According to r2SCAN+D3(BJ), a nanosheet of InTe in #160 (1-layer) has a calculated Eg^dir of 2.087 eV. In experiments on InTe (P63/mmc), the band gap is 2.1 eV (film, 1 layer, scanning tunnelling spectroscopy).